InSc<sub>3</sub>Sr<sub>2</sub>O<sub>8</sub> (Cm, monoclinic), +2.25% equibiaxial strain in (100) / DFT-HSE06 / calculated energy band gap 4.76 eV
MgGeP<sub>2</sub> (P-4m2, tetragonal) / DFT-HSE06 / calculated energy band gap 1.04 eV [measured: MgGeP2 (sphalerite, F-43m): band gap 2.0 eV]
RhMnHf<sub>2</sub> (P4/mmm, tetragonal), uniaxial [110] strain of +1.6% / DFT-PBEsol / calculated energy band gap 0.00 eV
tetragonal Cs2ZnF5 (P4/mmm) / HSE03 / calculated energy band gap 0.00 eV
LiO (P4<sub>2</sub>/mnm, tetragonal), uniaxial [100] strain of -0.8% / DFT-PBEsol / calculated energy band gap 3.19 eV [measured: unstrained LiO (P63/mmc): optical gap 3.0 eV (powder, 295 K, UV/Vis diffuse reflectance)]
PtCa<sub>2</sub>Se (P4/mmm, tetragonal), constrained to the Ba<sub>2</sub>PtSe lattice / RS-DDH / calculated energy band gap 1.49 eV
monoclinic WMgO<sub>4</sub>, +1.6% biaxial strain parallel to (001), zero out-of-plane strain / DD-r²SCANH / calculated energy band gap 5.84 eV [measured: unstrained WMgO4 (wolframite, P2/c): band gap 4.06 eV (direct, optical absorption)]
InZrMg<sub>2</sub> (C2/m, monoclinic) / DFT-HSE06 / calculated energy band gap 0.00 eV
Al<sub>4</sub>In<sub>4</sub>SbAs<sub>7</sub> (R3m, rhombohedral) / DFT-r2SCAN / calculated energy band gap 0.00 eV
cubic GaSb / DFT-HSE06 / calculated energy band gap 0.80 eV [measured: band gap 0.81 eV (zincblende, 4 K)]
LaSr<sub>2</sub>NaSe<sub>4</sub> (P2/m, monoclinic) / DFT-HSE06 / calculated energy band gap 2.27 eV
AlAuS<sub>2</sub> (P2/c, monoclinic), uniaxial [001] strain of +0.75% / DFT-HSE06 / calculated energy band gap 1.38 eV
TiNi2Si (P63/mmc), on the lattice of ScNi2Si / DFT-HSE06 / calculated energy band gap 0.00 eV
ordered Ge<sub>0.5</sub>Si<sub>0.5</sub>C (P-6m2, hexagonal) / M11 / calculated energy band gap 6.48 eV
CoSc<sub>4</sub> (I4/m, tetragonal), +1% biaxial strain parallel to (100), zero out-of-plane strain / DFT-HSE06 / calculated energy band gap 0.00 eV
LiCsSO<sub>4</sub> (F-43m, cubic) / SCAN0 / calculated energy band gap 8.08 eV
TiZnO<sub>3</sub> (R3c, rhombohedral), constrained to the ZnSnO<sub>3</sub> lattice / TASK / calculated energy band gap 3.78 eV [measured: unstrained TiZnO3 (R-3): band gap 3.1 eV]
LiCa4B3N6 (Im-3m) / r²SCAN0 / calculated energy band gap 4.37 eV
ZnV<sub>2</sub>Zr<sub>3</sub> (P4/mmm, tetragonal) / DFT (LDA) (remark: not the ground state; doubtful) / calculated energy band gap 0.00 eV
Zr<sub>3</sub>SSe<sub>5</sub> (P3m1, trigonal) / GW (G₀W₀@HSE06) / calculated energy band gap 1.29 eV
LaY3Pd4O10 (Pm), +2.4% biaxial strain in the (001) plane, other dimensions held / PBE0 / calculated energy band gap 3.49 eV
BiNaK<sub>2</sub> (P6<sub>3</sub>/mmc, hexagonal) / DFT-HSE06 / calculated energy band gap 0.38 eV
stannite-type CdCu<sub>2</sub>GeTe<sub>4</sub> / evGW@r²SCAN / calculated energy band gap 0.33 eV
CoCu<sub>2</sub>Ba<sub>2</sub>O<sub>2</sub>Se<sub>2</sub> (I4/mmm, tetragonal) / DFT-HSE06 (remark: doubtful) / calculated energy band gap 1.82 eV
Ag<sub>2</sub>InAu<sub>2</sub>Sb (P-4m2, tetragonal) / DFT-PBEsol / calculated energy band gap 0.00 eV
AlIn<sub>3</sub>ScN<sub>5</sub> (R3m, rhombohedral), uniaxial [1-100] strain of +2% / TM / calculated energy band gap 0.44 eV
Sn<sub>5</sub>ZrN<sub>8</sub> (R-3m, rhombohedral) / GLLB-SC / calculated energy band gap 1.72 eV
BaGa3Si (I4mm) / DFT-r2SCAN / calculated energy band gap 0.00 eV
AgCNS (R3m), +1.5% uniaxial strain along [1-100], other dimensions held / DFT-HSE06 / calculated energy band gap 3.39 eV [measured: AgCNS (C2/c): band gap 3.4 eV (powder, nanostructure, diffuse reflectance)]
ordered ZnS<sub>0.2</sub>Se<sub>0.8</sub> (R3m, rhombohedral), -1.2% equibiaxial strain in (11-20) / GW (G₀W₀@PBEsol) / calculated energy band gap 2.48 eV [measured: ZnS0.2Se0.8 (P63mc): band gap 2.84 eV (nanostructure, UV-vis absorption edge)]
Al<sub>2</sub>PtTi (P4/mmm, tetragonal), constrained to the TiCuAl<sub>2</sub> lattice / r²SCAN+SOC / calculated energy band gap 0.00 eV
Cd<sub>2</sub>SO (Cm, monoclinic) / vdW-DF-cx / calculated energy band gap 0.21 eV